Simulation summary

| Crystal | Space group | System | lab value | Method | Remark | Result |
|---|---|---|---|---|---|---|
| CoFe | R-3m | in the FePd lattice | unstrained CoFe (Pm-3m): ordered moment = 2.8 μB (for Fe, ordered alloy, approximate, neutron diffraction and magnetization) | PW91 | - | density of states within about 0.2 eV of the Fermi energy 1.180 states/eV per atom; mean Fermi speed 2.673 10⁵ m/s; DOS spin polarization near EF -71.94 %; maximum site-projected spin moment 2.802 Bohr magnetons |
| ordered In0.75Ga0.25Se | Cm | - | - | PBE+D3(BJ) | - | atomic volume 28.1 Å³ per atom |
| HfNiO3 | R3c | - | - | DFT-PBE | - | calculated smallest valence-to-conduction band gap at the same k-point 1.462 eV |
| Pt6MgSrO8 | Pm-3 | - | - | DFT-PBE | - | atomic volume 12.5 Å³ per atom |
| NbTaC2 | P-6m2 | - | - | DFT-PBE | - | density of states within about 0.2 eV of the Fermi energy 0.462 states/eV per atom; mean Fermi speed 5.834 10⁵ m/s; polarization-averaged intraband plasma energy 6.220 eV; ab-plane unscreened plasma frequency 5.485 eV; ħω_p,c 7.474 eV; orientationally averaged ρλ figure of merit 8.856 10⁻¹⁶ Ω m² |
| cubic ZrO2 | Fm-3m | - | ZrO2 (baddeleyite, P21/c): formation enthalpy = -1097.5 kJ/mol (298.15 K) | DFT-r2SCAN | - | formation enthalpy -3.75 eV per atom |
| GeBiSbTe4 | C2/m | +1% biaxial strain in the (010) plane | - | DFT-r2SCAN | - | atomic volume 31.1 Å³ per atom |
| WVTiN3 | P3m1 | - | - | DFT-PBE | - | density of states within about 0.2 eV of the Fermi energy 0.511 states/eV per atom |
| D022 Al3Ti | - | external pressure of 1.5 GPa | - | DFT-PBE | - | density of states within about 0.2 eV of the Fermi energy 0.426 states/eV per atom; mean Fermi speed 4.677 10⁵ m/s |
| CaMnNiO4 | Pmmn | - | - | PBE+U | - | maximum site-projected spin moment 3.110 Bohr magnetons |
| α-quartz SiO2 | P3121 | - | highest zone-centre phonon = 1157 cm⁻¹ (1.5 K, infrared reflectivity fit) | DFT (LDA) | without LO-TO splitting | highest phonon wavenumber at q = 0 (without LO–TO splitting) 1106 cm⁻¹ |
| ZnHgCdS3 | P3m1 | - | - | PBE+D3(BJ) | - | conduction-band effective mass 0.08 m_0 |